DFT results

[GGA-PBEsol] BaCaNb2O6 (P4/mmm), -3% biaxial strain in the (001) plane: lattice constant a = 3.911 Å, unit-cell edge length c = 8.207 Å, ρ = 6.074 g cm⁻³, mean nearest-neighbour distance = 2.137 Å, shortest Nb nearest-neighbour distance = 1.956 Å, maximum distance from Nb to its first-shell neighbors = 2.105 Å
[GGA-PBEsol] rhombohedral ordered InGa0.5Al0.5O3 (#146), uniaxially strained by -1.5% along [1-100]: lattice constant a = 5.159 Å, unit-cell edge length c = 13.64 Å, ρ = 6.622 g cm⁻³, mean nearest-neighbour distance = 1.951 Å, shortest Ga nearest-neighbour distance = 1.935 Å, maximum distance from Ga to its first-shell neighbors = 2.109 Å
[GGA-PBE] tetragonal HfPbO2S (#123): lattice constant a = 4.128 Å, unit-cell edge length c = 5.200 Å, ρ = 8.430 g cm⁻³, mean nearest-neighbour distance = 2.342 Å, shortest S nearest-neighbour distance = 2.600 Å, maximum distance from S to its first-shell neighbors = 2.919 Å
[GGA-PBEsol] Fe3Ge2 (P-6m2): lattice constant a = 3.940 Å, unit-cell edge length c = 4.829 Å, ρ = 8.000 g cm⁻³, mean nearest-neighbour distance = 2.345 Å
[r2SCAN meta-GGA] Zn3V2O8 (Cmce), +0.8% biaxial strain in the (100) plane: lattice constant a = 6.013 Å, b = 11.66 Å, unit-cell edge length c = 8.324 Å, ρ = 4.850 g cm⁻³, mean nearest-neighbour distance = 1.797 Å, shortest O nearest-neighbour distance = 1.703 Å; vs measured: Zn3V2O8 (Cmce): a = 6.114, b = 11.53, c = 8.301 Å (powder X-ray diffraction, on the paper's own axes); unstrained Zn3V2O8 (Cmce): density = 5000 kg/m³
[GGA-PBE] hexagonal BiBaLi (#189), uniaxially strained by +1% along [0001]: lattice constant a = 8.361 Å, unit-cell edge length c = 5.127 Å, ρ = 5.669 g cm⁻³, mean nearest-neighbour distance = 3.345 Å, shortest Bi nearest-neighbour distance = 3.243 Å, maximum distance from Bi to its first-shell neighbors = 3.580 Å
[GGA-PBE] monoclinic TiSi2O6 (#15): lattice constant a = 9.749 Å, b = 8.827 Å, unit-cell edge length c = 5.370 Å, ρ = 3.059 g cm⁻³, mean nearest-neighbour distance = 1.659 Å, β (conventional cell) = 110.0 degrees
[r2SCAN meta-GGA] CdHgTe2 (P4/mmm): lattice constant a = 4.314 Å, unit-cell edge length c = 6.071 Å, ρ = 8.350 g cm⁻³, mean nearest-neighbour distance = 3.035 Å
[GGA-PBEsol] tetragonal TiNbSr2O6 (#123): lattice constant a = 3.963 Å, unit-cell edge length c = 7.916 Å, ρ = 5.502 g cm⁻³, mean nearest-neighbour distance = 2.124 Å, shortest O nearest-neighbour distance = 1.966 Å, maximum distance from O to its first-shell neighbors = 1.992 Å
[GGA-PBEsol] Ti4Co5Ni (P4/mmm), -1% biaxial strain in the (110) plane: lattice constant a = 2.979 Å, unit-cell edge length c = 13.49 Å, ρ = 7.557 g cm⁻³, mean nearest-neighbour distance = 2.458 Å, shortest Co nearest-neighbour distance = 2.419 Å, maximum distance from Co to its first-shell neighbors = 2.979 Å
[GGA-PBEsol] orthorhombic Sn2CuAg5 (#25), uniaxially strained by -1.5% along [100]: lattice constant a = 4.641 Å, b = 5.844 Å, unit-cell edge length c = 5.137 Å, ρ = 10.02 g cm⁻³, mean nearest-neighbour distance = 2.858 Å, shortest Cu nearest-neighbour distance = 2.847 Å
[PBE+U] orthorhombic Cr7Ca4O16 (#42): lattice constant a = 13.11 Å, b = 13.34 Å, unit-cell edge length c = 10.32 Å
[r2SCAN meta-GGA] tetragonal ordered Hf0.8Ti0.2N (#139), (001)-plane biaxial strain: -0.5%: lattice constant a = 3.140 Å, unit-cell edge length c = 22.50 Å, ρ = 12.45 g cm⁻³, mean nearest-neighbour distance = 2.198 Å, shortest N nearest-neighbour distance = 2.145 Å, maximum distance from N to its first-shell neighbors = 2.298 Å
[GGA-PBE] tetragonal NbTi3N4 (#139): lattice constant a = 4.297 Å, unit-cell edge length c = 8.588 Å, ρ = 6.126 g cm⁻³, mean nearest-neighbour distance = 2.132 Å, shortest Ti nearest-neighbour distance = 2.107 Å, maximum distance from Ti to its first-shell neighbors = 2.149 Å
[GGA-PBE] monoclinic CrKF3: lattice constant a = 8.016 Å, b = 8.751 Å, unit-cell edge length c = 5.900 Å, ρ = 3.239 g cm⁻³, mean nearest-neighbour distance = 2.161 Å, β (conventional cell) = 132.8 degrees; vs measured: a = 5.807, b = 5.814, c = 8.587 Å (monoclinic perovskite (I112/m), 10 K, I112/m setting, neutron powder diffraction, on the paper's own axes)
[rev-vdW-DF2] WMoS2Te2 (P3m1), -0.8% uniaxial strain along [1-100]: lattice constant a = 3.330 Å, unit-cell edge length c = 13.30 Å, ρ = 7.755 g cm⁻³, mean nearest-neighbour distance = 2.525 Å, shortest Mo nearest-neighbour distance = 2.427 Å, maximum distance from Mo to its first-shell neighbors = 2.718 Å